Compound & Space group & System & Functional & Remark & Result & observed \\
\hline
Pt9Al2Sn & #164 & - & DFT-PBEsol & - & lowest zone-center optical phonon frequency (negative if imaginary) 46.54 cm^-1 & - \\
Hf3ZrN4 & #25 & - & rev-vdW-DF2 & - & density of states within about 0.2 eV of the Fermi energy 0.264 states/eV per atom & - \\
CoB & #194 & on the lattice of PtB & DFT-HSE06 & without LO-TO splitting & maximum zone-center phonon frequency (no LO-TO splitting) 801 cm^-1 & - \\
HgPAs & #160 & - & PET-OMat-S (machine-learned potential) & doubtful: it relaxed to a cell whose proportions differ from the given one's by over 8% & Voigt–Reuss–Hill shear modulus 10.12 GPa; polycrystalline Young's modulus (Hill) 24.92 GPa; elastic stiffness coefficient c11 74.68 GPa; elastic stiffness coefficient c12 15.61 GPa; elastic stiffness coefficient c13 -0.21 GPa; elastic stiffness coefficient c33 12.18 GPa & - \\
4H-SnS2 & #186 & +2% biaxial strain in the (0001) plane & rev-vdW-DF2 & without LO-TO splitting & maximum zone-center phonon frequency (no LO-TO splitting) 330 cm^-1 & unstrained SnS2 (P-3m1): highest zone-centre phonon = 339 cm⁻¹ (single crystal, room-temperature far-infrared reflectivity) \\
ScPt2Zn3 & #191 & - & TM & - & formation energy from the elements -0.62 eV per atom & - \\
AsF3 & #40 & - & MACE-MPA-0+D3(BJ) (machine-learned potential) & doubtful: it relaxed to a cell whose proportions differ from the given one's by over 8%; without LO-TO splitting & maximum zone-center phonon frequency (no LO-TO splitting) 659 cm^-1 & - \\
In3AlNAs3 & #8 & - & DFT-r2SCAN & - & lowest zone-center optical phonon frequency (negative if imaginary) 43.10 cm^-1 & - \\
Mo4CoSi & #97 & - & DFT-r2SCAN & - & calculated VBM–CBM gap 0.00 eV & - \\
L21 HfCu2Al & - & - & DFT (LDA) & - & density of states within about 0.2 eV of the Fermi energy 0.292 states/eV per atom; mean Fermi velocity ⟨v_F⟩ 7.779 10⁵ m/s & - \\
LaAgTe & P4/nmm & +1.5% uniaxial strain along [100] & HISS & - & density of states within about 0.2 eV of the Fermi energy 0.213 states/eV per atom; E_strain 0.921 meV per atom; applied uniaxial stress (σ > 0 for tension) 0.653 GPa & - \\
ZnLi3 & #221 & on the lattice of ZnAg3 & MS2 & - & calculated VBM–CBM gap 0.00 eV & - \\
AgNCO & #63 & +1.6% biaxial strain in the (010) plane & HSE06+D3 & doubtful: it relaxed to a cell whose proportions differ from the given one's by over 8% & calculated VBM–CBM gap 3.58 eV & unstrained AgNCO (Cmcm): optical gap = 4.0 eV (optical) \\
ZnSnBi2 & #122 & -1.5% uniaxial strain along [001] & DFT-PBEsol & without LO-TO splitting & maximum zone-center phonon frequency (no LO-TO splitting) 170 cm^-1 & - \\
CaTl2I4 & #12 & - & optB88-vdW & doubtful: it relaxed to a cell whose proportions differ from the given one's by over 8% & calculated VBM–CBM gap 2.69 eV & - \\
SrCaSb4 & #2 & -1% biaxial strain in the (001) plane & DFT-HSE06 & - & V/N 30.4 Å³ per atom & - \\
RbCd4P2As & #166 & +1% biaxial strain in the (0001) plane & MACE-MPA-0 (machine-learned potential) & without LO-TO splitting & maximum zone-center phonon frequency (no LO-TO splitting) 243 cm^-1 & - \\
HfPdTe4 & #164 & - & PET-OMat-S (machine-learned potential) & - & V/N 29.0 Å³ per atom & - \\
Cs2Sr2PBi & #99 & - & DFT-r2SCAN & - & lowest zone-center optical phonon frequency (negative if imaginary) 24.72 cm^-1; mean electronic dielectric constant ε_∞ 5.721; directionally averaged long-wavelength refractive index 2.392 & - \\
Ti2RhSi2 & #127 & - & PET-OMat-S (machine-learned potential) & - & lowest zone-center optical phonon frequency (negative if imaginary) 105.5 cm^-1 & - \\
Mn2FeZn & #123 & - & BEEF-vdW & - & magnetic moment per atom 1.65 μB per atom & - \\
cubic perovskite BaMoO3 & #221 & +3.6% biaxial strain in the (001) plane & DFT-PBEsol & without LO-TO splitting & maximum zone-center phonon frequency (no LO-TO splitting) 607 cm^-1 & - \\
Hf2WPd & P4/mmm & +1.5% uniaxial strain along [110] & DFT (LDA) & - & density of states within about 0.2 eV of the Fermi energy 0.694 states/eV per atom; mean Fermi velocity ⟨v_F⟩ 4.266 10⁵ m/s & - \\
K2LiAlH6 & Fm-3m & +1.6% biaxial strain in the (001) plane, other dimensions held & DFT-r2SCAN & without LO-TO splitting & maximum zone-center phonon frequency (no LO-TO splitting) 1493 cm^-1 & - \\